Task: estimate the r2SCAN result for Zr4Ta2C5 (space group C2/m).
Answer: room-temperature resistivity 23.6 μΩ cm

Q: What does r2SCAN give for Dy3Pd2Ge3 (space group Cmcm)?
A: The ΔE_f is -1.04 eV atom⁻¹.

Q: What does r2SCAN+U give for triclinic nickel metavanadate?
A: The highest Γ-point phonon frequency without LO–TO splitting is 1004 cm-1.

Task: estimate the Boltzmann equation in r2SCAN result for CaAl2Sb2O7 (space group R-3) (temperature: 300).
Answer: direction-averaged lattice contribution to the thermal conductivity at 300 K from Boltzmann transport theory at the r2SCAN level 6.09 W m⁻¹ K⁻¹, κ_lat along the lowest-conductivity axis (T = 300 K, BTE, r²SCAN) 4.21 W m⁻¹ K⁻¹, highest-to-lowest directional ratio of lattice thermal conductivity κ_l at 300 K obtained by solving the BTE with r2SCAN force constants 1.67, average phonon broadening relative to mode frequency at 300 K from the BTE with the r2SCAN functional 1.60 % and wave-like tunneling fraction of the lattice thermal conductivity at 300 K from the Boltzmann transport equation with r2SCAN 3.14 %

Q: What does phonons alone in r2SCAN, at 300 K give for ScTi2N2 (space group Immm)?
A: The electronic mean free path ℓ at T = 300 K from r²SCAN, with any spin–orbit coupling correction included is 5.6 nm and the ρ_ph(300 K) from r2SCAN with any SOC correction is 26.68 μΩ cm.

Task: estimate the r2SCAN result for karrooite (magnesium dititanate) (space group Cmcm).
Answer: ΔE_f -3.29 eV atom⁻¹
Experiment gives it a formation enthalpy of -2509 kJ/mol (298 K, NIST-JANAF thermochemical tables).

Q: What does r2SCAN give for ScAgGe (space group P-62m)?
A: The D_calc is 6.79 g/cm^3, the decomposition energy ΔE_d (compound minus competing phases) is -5 meV per atom, the cohesive energy per atom is 4.19 eV atom⁻¹ and the density of states at the Fermi energy is 0.15 per eV per atom.

Q: What does r2SCAN+rVV10 give for Hf2(PO4)2(SO4) (space group Pc)?
A: The net spin moment is 0.00 μB/atom.

Task: estimate the r2SCAN result for BaMg5P4 (space group P-3m1).
Answer: calculated E_gap 1.18 eV

Q: What does r2SCAN give for BiGaTeO6 (space group P312)?
A: The high-frequency dielectric constant is 4.66, the minimum optical phonon frequency at q = 0 is 102 cm-1, the highest optical phonon frequency for q → 0 including the nonanalytic term is 724 cm-1, the lowest polar phonon frequency is 102 cm-1 and the birefringence Δn at zero frequency is 0.758.

Q: What does r2SCAN+rVV10 give for CuRh2Se4 (space group Fd-3m)?
A: The net spin moment is 0.00 μB/atom.

Q: What does r2SCAN give for Sc3GaN (space group Pm-3m)?
A: The λ⟨ω²⟩ (r2SCAN) is 231 meV², the ω_log (r2SCAN) is 29.2 meV and the thermodynamic critical field H_c at 0 K is 0 mT.

Task: estimate the r2SCAN+rVV10 result for Pd5InSe (space group P4/mmm).
Answer: net spin moment 0.00 μB/atom

Task: estimate the r2SCAN result for Sc2GeSe (space group I4_1/amd).
Answer: D_calc 4.83 g/cm^3, decomposition energy ΔE_d (compound minus competing phases) -5 meV per atom, cohesive energy per atom 5.05 eV atom⁻¹ and density of states at the Fermi energy 0.14 per eV per atom

Q: What does HSE06 with spin-orbit coupling give for MgHg4Te5 (space group I-4)?
A: The calculated E_gap is 0.34 eV.

Task: estimate the r2SCAN result for Mg2ZrSn (space group Fm-3m).
Answer: V/N 21.9 Å³/atom

Task: estimate the r2SCAN result for SnV2O6 (space group P-31m).
Answer: bulk modulus K 225 GPa

Q: What does r2SCAN give for Ti2In (space group P6_3/mmc) (spin polarization neglected)?
A: The D_calc is 6.34 g/cm^3, the cohesive energy per atom is 4.10 eV atom⁻¹ and the density of states at the Fermi energy is 1.226 per eV per atom.

Q: What does r2SCAN give for the (01-12) surface of scandium aluminate (ScAlO3) (space group R3c)?
A: The specific surface energy is 1.64 J/m².

Q: What does r2SCAN give for ScAgSn (space group Ima2)?
A: The calculated E_gap is 0.00 eV.

Task: estimate the r2SCAN result for Ga6As (space group R-3m).
Answer: V/N 22.9 Å³/atom

Task: estimate the r2SCAN+rVV10 result for Sc2N(10-14) (space group R-3m).
Answer: specific surface energy 1.48 J/m²

Task: estimate the r2SCAN+U, with a whole hole result for crednerite CuMnO2 (element: O, hole: whole).
Answer: r2SCAN+U O K-edge energy at the first inflection point 530.0 eV, O K-edge first peak position (r2SCAN+U) 530.4 eV, r²SCAN+U photoabsorption cross section σ at the first maximum of the oxygen K edge 0.53 Mb and r2SCAN+U energy of the oxygen K-edge absorption maximum 541.1 eV

Q: What does Boltzmann equation in r2SCAN give for lithium niobite (LiNbO2)?
A: The wave-like tunneling fraction of the lattice thermal conductivity at 300 K from the Boltzmann transport equation with r2SCAN is 0.75 %, the highest-to-lowest directional ratio of lattice thermal conductivity κ_l at 300 K obtained by solving the BTE with r2SCAN force constants is 5.21, the lowest directional κ_L at 300 K (r2SCAN) is 5.34 W m⁻¹ K⁻¹, the average phonon broadening relative to mode frequency at 300 K from the BTE with the r2SCAN functional is 1.54 % and the direction-averaged lattice contribution to the thermal conductivity at 300 K from Boltzmann transport theory at the r2SCAN level is 20.33 W m⁻¹ K⁻¹.

Task: estimate the r2SCAN+rVV10, averaged at 300 K result for Sr4As2O (space group I4/mmm).
Answer: direction-averaged hole mass 1.00 m₀

Q: What does HSE06 give for Bi2Te4O11 (space group C2/c)?
A: The V/N is 16.2 Å³/atom.
Measurements on Bi2Te4O11 (P21/c) find a volume of 15.40 Å³/atom (diffraction).

Task: estimate the r2SCAN+rVV10 result for Nb3AsTe3 (space group P63/m).
Answer: calculated E_gap 0.00 eV

Task: estimate the r2SCAN result for Ca2LaCuF8 (space group I4/mmm).
Answer: V/N 14.0 Å³/atom

Task: estimate the r2SCAN result for Ti4AlN2 (space group Cmcm).
Answer: ΔE_f -1.29 eV atom⁻¹

Task: estimate the r2SCAN result for NdNiGe2 (space group Cmcm).
Answer: ΔE_f -0.79 eV atom⁻¹

Task: estimate the r2SCAN+U result for KVO2(SO4) (space group P212121).
Answer: net spin moment 0.00 μB/atom

Q: What does r2SCAN+rVV10 give for YTlSn (space group Cmcm)?
A: The plasma energy along the a direction is 4.06 eV, the Drude plasma frequency for E ∥ b is 3.99 eV, the plasma frequency for light polarized along c is 6.18 eV and the largest principal plasma frequency is 6.18 eV.